Highest zone-center phonon (calculated without LO-TO splitting): theory against experiment

Tl2SiF6 (Fm-3m). Experiment gives 690 cm⁻¹ (powder, ATR infrared spectroscopy). Calculations give 700.3 cm⁻¹ with DFT (PBEsol), 713 cm⁻¹ with r2SCAN meta-GGA and 715 cm⁻¹ with r2SCAN+rVV10.

corundum-type Mg4Ta2O9 (P-3c1). Measurements give 823 cm⁻¹ (powder, 84 K, Raman scattering). Calculations give 818 cm⁻¹ with r2SCAN meta-GGA, 803 cm⁻¹ with PET-OMAD, harmonic, on a structure that the potential relaxed and DFT didn't, 830 cm⁻¹ with PBE0, 786 cm⁻¹ with DFT (PBE) and 800 cm⁻¹ with optB86b-vdW.

AgCN (R3m). Measurements give 2164 cm⁻¹ (powder, infrared spectroscopy). Calculations give 2310 cm⁻¹ with HSE06+D3, 2211 cm⁻¹ with r2SCAN+rVV10, 2218 cm⁻¹ with r2SCAN meta-GGA and 2156 cm⁻¹ with rVV10.

Cs2O2 (Immm). In the lab it is 742.5 cm⁻¹ (powder, Raman) and 742 cm⁻¹ (by Raman scattering). Calculations give 830.8 cm⁻¹ with PET-MAD-S 1.6 (machine-learned potential), 822 cm⁻¹ with r2SCAN meta-GGA, 874 cm⁻¹ with HSE06 hybrid DFT, 787.9 cm⁻¹ with DFT (PBE) and 837.3 cm⁻¹ with DFT (PBEsol).

rhombohedral Bi (R-3m). Experiment gives 90 cm⁻¹ (rhombohedral, single crystal, 300 K, Raman scattering) and 2.9 THz, or 96.7 cm⁻¹ (A7, A1g mode, pump-probe coherent phonon). Calculations give 116.8 cm⁻¹ with HSE06 hybrid DFT, 97.51 cm⁻¹ with DFT (PBEsol), 97.61 cm⁻¹ with DFT-LDA, 101 cm⁻¹ with DFT (PBE) and 113.8 cm⁻¹ with r2SCAN meta-GGA.

Cu3PS4 (Pmn21). Experiment gives 539 cm⁻¹ (298 K, A' mode, IR and Raman). Calculations give 490.8 cm⁻¹ with DFT (PBEsol), 497 cm⁻¹ with r2SCAN meta-GGA and 508.5 cm⁻¹ with r2SCAN+D3(BJ).

β-Sn (I41/amd). In the lab it is 126.6 cm⁻¹ (β-Sn, Γ5 mode, zero-pressure value of fit to pressure data, Raman spectroscopy), 125.1 cm⁻¹ (beta-Sn, body-centred tetragonal, 300 K, Raman scattering) and 132.5 cm⁻¹ (β-Sn, Γ5 mode, neutron scattering). Calculations give 207.6 cm⁻¹ with GFN1-xTB (tight binding), 128.7 cm⁻¹ with optB86b-vdW, 121.4 cm⁻¹ with DFT (PBE), 127.4 cm⁻¹ with HSE06 hybrid DFT and 135.3 cm⁻¹ with DFT-LDA.

SrRu2O6 (P-31m). Measurements give 632.5 cm⁻¹ (layered hexagonal, Ru honeycomb, powder, 300 K, polarized Raman). Calculations give 647.9 cm⁻¹ with vdW-DF3-opt2, 720.1 cm⁻¹ with PET-OMAD-S (machine-learned potential), 671.6 cm⁻¹ with DFT-LDA, 652.2 cm⁻¹ with DFT (PBEsol) and 644.9 cm⁻¹ with rev-vdW-DF2.